Computed values

MS2 gives W3Nb3Al2C4 [P3m1] a mean density of states in a window of roughly ±0.4 eV centred on E_F of 0.473 states/eV per atom.
PET-OMat-S (machine-learned potential) gives KRbVF6 [F-43m] (remark: without LO-TO splitting) a highest Γ-point phonon frequency of 583 1/cm.
PBEsol predicts that YZnSi [P-62m] has a theoretical density of 5.452 g/cm3, an average nearest-neighbor distance ⟨d_NN⟩ of 2.695 Å, a unit-cell parameter a of 6.903 Å, a unit-cell edge length c of 4.038 Å and a mean distance d_avg of the 12 nearest atoms from the Zn site of 2.951 Å.
PET-OMat-S (machine-learned potential) gives Hf2ZrMoO8 [Amm2] (remark: without LO-TO splitting) a highest Γ-point phonon frequency of 651 1/cm.
LDA+SOC predicts that a sheet of PtSSe (-1% biaxial strain in its plane) (remark: doubtful) has an electron affinity of 5.02 eV.
PBEsol predicts that Mg6ZnO7 [R-3m] (-1.5% biaxial strain in the (10-10) plane) has a mean atomic volume of 9.2 Å³/atom.
PBE+D3(BJ) gives Mo2Re2S7Se [P3m1] (+4.5% biaxial strain in the (0001) plane) a theoretical bandgap energy of 0.00 eV.
LDA gives TiMo2ReTe8 [P-6m2] a mean density of states in a window of roughly ±0.4 eV centred on E_F of 0.450 states/eV per atom.
PBE gives face-centered cubic Pt a Fermi-level density of states of 1.873 states/eV per atom, a mean Fermi velocity ⟨v_F⟩ of 4.288 10⁵ m/s, a Hill shear modulus of 66.51 GPa, a VRH Young's modulus of 183.6 GPa, an elastic stiffness constant C11 of 323.0 GPa and an elastic stiffness constant C12 of 222.7 GPa. Experiment gives Pt (Fm-3m) a shear modulus of 61 GPa (fcc, commercial purity), a Young's modulus of 168 GPa (fcc), a C11 of 346.7 GPa (single crystal, 300 K) and a C12 of 250.7 GPa (single crystal, 300 K).
PBE gives La2MnAlO6 [R-3] (on the lattice of La2MnFeO6) a magnetization M of 0.40 Bohr magnetons per atom.
PBE gives InAlP2 [P3m1] (+1% biaxial strain in the (0001) plane, other dimensions held) an energy relative to the unstrained structure of 2.414 meV per atom and a mean in-plane stress σ_∥ (positive = tensile) of 1.618 GPa.
MACE-MPA-0 (machine-learned potential) predicts that TiTaNbC3 [P3m1] (+2.25% biaxial strain in the (10-10) plane) has a mean atomic volume of 11.3 Å³/atom.
PBE predicts that Li2Co3NbO8 [P63mc] has a unit-cell parameter a of 5.763 Å, a unit-cell edge length c of 9.344 Å, a theoretical density of 5.085 g/cm3, an average nearest-neighbor distance ⟨d_NN⟩ of 1.889 Å, a minimum first-shell distance around Li of 1.769 Å and a longest Li–X distance (X = first-shell neighbor) of 2.026 Å.
PBE0 gives Sc3Ga5BAl3N12 [P31m] (-3% biaxial strain in the (10-10) plane, other dimensions held) a theoretical bandgap energy of 4.36 eV.
PBEsol predicts that PbAl2ZrO6 [P4/mmm] (on the lattice of BaAl2ZrO6) has an electron band mass of 0.67 m_e.
PBE0@PBE gives a two-dimensional (2D) nanosheet of BiInSeTe2 an ionization energy of 5.97 eV.
PBE predicts that LaFe10Ga3 [Fmm2] has a magnetization M of 1.47 Bohr magnetons per atom.
PBE predicts that a two-dimensional (2D) nanosheet of Ge4SSeTe2 (+3% biaxial strain in its plane) (remark: doubtful) has an ionization energy of 4.77 eV.
PET-OMAD-S (machine-learned potential) gives a two-dimensional (2D) nanosheet of TaNbSe2S2I4 (+1.5% uniaxial strain in its plane, at right angles to a shortest lattice vector) an energy relative to the unstrained structure of 0.965 meV per atom and an in-plane uniaxial stress (+ tensile, − compressive) of 0.512 N/m.
PBE predicts that B2 HfCo [Pm-3m] (remark: without LO-TO splitting) has a highest Γ-point phonon frequency of 171 1/cm.
r2SCAN predicts that AuAgZn2 [Fm-3m] (+2.4% biaxial strain in the (001) plane) has a mean atomic volume of 15.6 Å³/atom. In the lab, unstrained AuAgZn2 (Fm-3m) shows a volume of 15.60 Å³/atom (diffraction).
HSE06@PBE predicts that PbSrZr2O6 [P4/mmm] has a theoretical bandgap energy of 4.49 eV.
B3LYP predicts that AgInBr2 [P-3m1] (+4.5% biaxial strain in the (0001) plane) has a theoretical direct band gap of 2.743 eV.
PBE gives Ga3SbAs2 [I-4m2] (remark: doubtful) a Hill shear modulus of 34.12 GPa, a VRH Young's modulus of 84.56 GPa, an elastic stiffness constant C11 of 103.1 GPa, an elastic stiffness constant C12 of 21.68 GPa, an elastic stiffness constant C13 of 37.15 GPa and an elastic stiffness constant C33 of 88.00 GPa.
PBE gives Sc3In2N5 [C2/m] (+0.5% uniaxial strain along [001]) a mean atomic volume of 12.3 Å³/atom.
PBEsol gives HfVO4 [P2_1/c] (+0.8% uniaxial strain along [010]) (remark: doubtful: the average over energy may be far from the value at the Fermi level itself, and can even change the other way) a spin polarization near the Fermi level of 95.66 %.
PBEsol predicts that LiAu [R-3m] has an enthalpy of formation of -0.37 eV atom⁻¹.
PBE predicts that Hf2CN [P4/mmm] has an elastic stiffness constant C13 of 106.8 GPa, an elastic stiffness constant C33 of 558.2 GPa, an elastic stiffness constant C44 of 179.5 GPa, a directionally averaged bare plasma frequency of 6.404 eV, an intraband plasma energy for polarisation parallel to the basal plane of 6.273 eV and an intraband plasma frequency ω_p (E ∥ c) of 6.658 eV.
LDA (VWN) predicts that VPtS4 [P2/m] has a magnetization M of 0.18 Bohr magnetons per atom.
PBE gives Al2B3N4P [Imm2] (+2.25% shear strain between [001] and [100]) (remark: doubtful) a low-frequency dielectric constant of 10.9.
PET-OMat-S (machine-learned potential) gives TaNbC2 [P-6m2] an enthalpy of formation of -0.18 eV atom⁻¹.
PET-MAD-S 1.6 (machine-learned potential) gives Li6MgI8 [Fm-3m] a B_0 of 19 GPa.